- Si₅GeN₈ (Pm, #6), (001)-plane biaxial strain: +4.5%: GGA-PBE calculated lowest direct band-gap energy E_dir 3.440 eV
- VPO₅ (P4/nmm, #129): HSE03 calculated lowest direct band-gap energy E_dir 3.042 eV
- zinc tin oxide ZnSnO₂ (P4mm, #99), under 1 GPa: r2SCAN+rVV10 calculated lowest direct band-gap energy E_dir 1.871 eV
- AlB3As4 (P-43m), -4.5% biaxial strain in the (001) plane: GW (G₀W₀@PBEsol) calculated lowest direct band-gap energy E_dir 0.840 eV
- zinc-blende GaSb (F-43m), at 3 GPa: GW (G₀W₀@PBE) calculated lowest direct band-gap energy E_dir 1.055 eV; vs experiment: GaSb (ZnS type, F-43m) at ambient pressure: band gap = 0.7 eV (298 K)
- rock-salt MgO, (001)-plane biaxial strain: -2.4%: r²SCAN calculated lowest direct band-gap energy E_dir 5.541 eV; vs experiment: unstrained MgO (Fm-3m): band gap = 7.8 eV
- cubic perovskite KSnI3 (Pm-3m): HSE03 calculated lowest direct band-gap energy E_dir 0.629 eV
- silver hafnium sulfide Ag₄HfS₄ (I-42m, #121): HSE calculated lowest direct band-gap energy E_dir 2.735 eV
- Ga₄TeSe₂S (P3m1, #156): PBEsol0 calculated lowest direct band-gap energy E_dir 1.757 eV
- B₆N₅P (P-6m2, #187): HSE06@PBE calculated lowest direct band-gap energy E_dir 0.683 eV
- B₃PAsSb (Imm2, #44): r2SCAN+rVV10 calculated lowest direct band-gap energy E_dir 0.627 eV
- C (Cmcm, #63): PBE0 calculated lowest direct band-gap energy E_dir 5.468 eV; vs experiment: C (diamond, Fd-3m): smallest direct gap = 7.3 eV
- WZ AlAs: r²SCAN calculated lowest direct band-gap energy E_dir 2.289 eV; vs experiment: AlAs (F-43m): smallest direct gap = 3.0 eV (298 K)
- tin selenide SnSe (Cmcm, #63), under uniaxial strain of -1.5% in the [100] direction, other dimensions fixed: HSE06@PBE (remark: doubtful: the k-points may have missed a band edge, or a crossing of bands) calculated lowest direct band-gap energy E_dir 0.907 eV; vs experiment: unstrained SnSe (orthorhombic, Pnma): smallest direct gap = 1.2 eV (300 K)
- InAlO3 (Cm): GGA-PBE calculated lowest direct band-gap energy E_dir 2.203 eV
- lanthanum aluminum oxide LaAlO₃ (P3m1, #156): GW (G₀W₀@PBE) calculated lowest direct band-gap energy E_dir 4.054 eV; vs experiment: LaAlO3 (perovskite, R-3c): band gap = 5.6 eV